Calculated properties

With DFT-PBEsol, we obtain for Mg6S3OSe2 (space group P1) an εs of 8.
With DFT-PBEsol, we obtain for NaLaAuBi (space group F-43m) an E_form of -0.6 eV per atom.
With DFT-PBEsol, we obtain for Au3Cu5 (space group Cmmm) (at a pressure of 6 GPa) a lowest zone-centre optic mode frequency (negative when imaginary) of 67.66 cm-1.
With DFT-r2SCAN, we obtain for Ti2GaSb3 (space group P-4m2) a lowest zone-centre optic mode frequency (negative when imaginary) of 87.29 cm-1.
With rSCAN, we obtain for Pt5InP (space group P4/mmm) (in the unit cell of Pt5AlP) a density of states within about 0.2 eV of the Fermi energy of 0.150 states/eV per atom.
With DFT-r2SCAN, we obtain for Zr4AgSnC2 (space group P-6m2) (remark: doubtful) a ρph(300 K) along c of 120.5 μΩ-cm and an electron-phonon coupling parameter of 0.735.
With DFT-r2SCAN, we obtain for Pt4GaAl3 (space group P4/mmm) an E_form of -0.9 eV per atom.
Calculations on RhHf (space group Pm-3m) with DFT-r2SCAN (remark: without LO-TO splitting) yield a top zone-centre optical mode of 143 cm-1.
With DFT-PBEsol, we obtain for Y6InGa2P3 (space group C2/m) a cell volume per atom of 24 Å³/atom.
Calculations on Cs4ZnP2 (space group R-3m) ((0001) plane strained biaxially by +1.6%, remaining dimensions unchanged) with DFT-r2SCAN yield a lowest zone-centre optic mode frequency (negative when imaginary) of 30.97 cm-1, a one-third of the trace of the high-frequency dielectric tensor of 4.559 and a n_avg (long-wavelength limit, mean over directions) of 2.135.
With PET-OMat-S (machine-learned potential), we obtain for ordered Sr1.5Ca0.5Ag3In (space group Pm) an E_form of -0.3 eV per atom.
With r2SCAN+SOC, we obtain for MoIrZn (space group P4mm) an E_form of -0.2 eV per atom.
Calculations on Zr3Mo2 (space group R-3m) with DFT-HSE06 yield a cell volume per atom of 20 Å³/atom.
Calculations on orthorhombic tungsten phosphide with DFT-r2SCAN yield an electron-phonon coupling parameter of 0.480 and a mean free path of electrons at 300 K of 4.724 nm. Experimentally, it has an electron–phonon coupling constant of 0.453 (single crystal, by McMillan's formula, McMillan formula).
With HSE06+D3(BJ), we obtain for 2H-tungsten diselenide (at a pressure of 3 GPa) a calculated minimum direct energy gap of 2.015 eV. In experiments on WSe2 (P63/mmc) at ambient pressure, the smallest direct gap is 1.69 eV (0 K, reflectance of the A exciton).
Calculations on Ag2ZnSiS4 (space group I-42m) with DFT-HSE06 yield a calculated minimum direct energy gap of 2.512 eV. Experiment gives Ag2ZnSiS4 (monoclinic, Pc) a band gap of 3.28 eV (direct).